First-principles data

Formula	Symmetry	Case	Theory	Remark	Result	observed
α-MoSi2	I4/mmm, #139	-	r2SCAN0	-	lattice parameter along the a axis 3.180 angstrom; cell length c 7.770 angstrom	a = 3.2, c = 7.85 Å (tetragonal)
chalcopyrite CuGaS2	I-42d	-	revPBE+D3	of the electrons alone, at long wavelengths	n 2.87; birefringence 0.00640	refractive index 2.67 (chalcopyrite), size of the birefringence 0.0057 (ne < no)
Rb(H2SeO3)(HSeO3)	P2_12_12_1, #19	-	HSE06 hybrid DFT	-	lattice parameter along the a axis 6.034 angstrom; length of lattice vector b 6.475 angstrom; cell length c 18.075 angstrom	a = 5.899, b = 6.243, c = 17.909 Å (diffraction, on the paper's own axes)
V2AlC MAX phase	P63/mmc	-	DFT-LDA	-	B_0 194 GPa	bulk modulus 201 GPa (MAX phase)
K2Au2SnS4	P-1, #2	geometry optimized at the r²SCAN+rVV10 level	DD-RSH-CAM with spin-orbit coupling	-	computed band gap 3.41 eV	band gap 2.75 eV (triclinic)
Ni2MnGa	Fm-3m, #225	-	r2SCANh	-	net spin moment 1.48 μ_B/atom	saturation moment per atom 1.04 μB
AgInTe2	I-42d, #122	-	DFT (PBEsol)	-	enthalpy of formation -0.22 eV atom⁻¹	formation enthalpy -123 kJ/mol
MoF5	C2/m, #12	-	BLYP	it relaxed far from the starting structure	enthalpy of formation -2.61 eV atom⁻¹	formation enthalpy -1387 kJ/mol (alkaline hydrolysis calorimetry)
B1 BaSe	-	-	HSE06+D3	-	computed band gap 2.74 eV	band gap 3.58 eV
GaAs	-	-	r2SCAN0	-	shear modulus (isotropic average) 52.1 GPa; Young's modulus of a randomly oriented polycrystal 128 GPa; Poisson's ratio (polycrystalline average) 0.230; elastic stiffness coefficient c11 128 GPa; elastic stiffness coefficient c12 54.8 GPa; elastic stiffness coefficient c13 54.8 GPa	shear modulus 47 GPa (polycrystal, 298 K), Young's modulus 120 GPa (zincblende), Poisson's ratio 0.24, C11 118 GPa (zincblende), C12 53.8 GPa (zinc blende, 300 K)
Zn3In2S6	P3m1, #156	-	DFT (PBEsol)	-	enthalpy of formation -0.65 eV atom⁻¹	-
hcp Co	P63/mmc	-	rev-vdW-DF2	-	average volume per atom 10.6 Å³ per atom	volume 11.08 Å³/atom (diffraction)
PdSn2	I4_1/acd, #142	-	OFR2	-	average volume per atom 21.5 Å³ per atom	volume 21.37 Å³/atom (diffraction)
cotunnite-type CaH2	-	-	r2SCAN meta-GGA	-	lattice parameter along the a axis 5.885 angstrom; cell length c 6.762 angstrom	a = 5.97, b = 3.602, c = 6.834 Å (150 K, diffraction, on the paper's own axes)
hexagonal YAlO3	P63/mmc	on the r2SCAN structure	TASK	-	computed smallest direct gap 6.17 eV	-
CsYZnSe3	Cmcm	on the r2SCAN+rVV10 structure	CAM-B3LYP	-	computed band gap 5.79 eV	band gap 2.41 eV ((010) face, optical)
Bi4GeTe7	P-3m1, #164	-	MS2	-	computed smallest direct gap 0.50 eV	band gap 0.22 eV (0 K, intrinsic conductivity against temperature)
Re3B	Cmcm	-	r2SCAN0	-	enthalpy of formation -0.29 eV atom⁻¹	-
perovskite KNiF3	Pm-3m	-	PBE0	-	elastic stiffness coefficient c33 154 GPa; elastic stiffness coefficient c44 38.1 GPa; elastic stiffness coefficient c66 38.1 GPa	-
NaMgF3	Pnma	-	LAK	-	lattice parameter along the a axis 5.456 angstrom; length of lattice vector b 7.567 angstrom; cell length c 5.287 angstrom	a = 5.483, b = 7.647, c = 5.342 Å (175 K, diffraction, on the paper's own axes)
LiH	Fm-3m	-	BEEF-vdW	-	lattice parameter along the a axis 4.021 angstrom	a = 4.1 Å
tetragonal Mn2Sb	P4/nmm	-	rev-vdW-DF2	-	lattice parameter along the a axis 3.894 angstrom; cell length c 6.343 angstrom	a = 4.08, c = 6.56 Å (Cu2Sb type)
hexagonal ReB2	-	-	DFT (PBE)	-	shear modulus (isotropic average) 274 GPa; Young's modulus of a randomly oriented polycrystal 647 GPa; Poisson's ratio (polycrystalline average) 0.182; elastic stiffness coefficient c11 638 GPa; elastic stiffness coefficient c12 158 GPa; elastic stiffness coefficient c13 124 GPa	shear modulus 273 GPa (hexagonal ReB2 type, 295 K, resonant ultrasound spectroscopy), Young's modulus 661 GPa (hexagonal ReB2 type, 295 K, resonant ultrasound spectroscopy), Poisson's ratio 0.21 (hexagonal ReB2 type, 295 K, resonant ultrasound spectroscopy), C11 674 GPa (hexagonal ReB2 type, 295 K, resonant ultrasound spectroscopy), C12 192 GPa (hexagonal ReB2 type, 295 K, resonant ultrasound spectroscopy), C13 185 GPa (295 K, resonant ultrasound spectroscopy)
PbAlO(BO3)	Pnma, #62	-	r2SCAN+rVV10	-	computed smallest direct gap 3.35 eV	-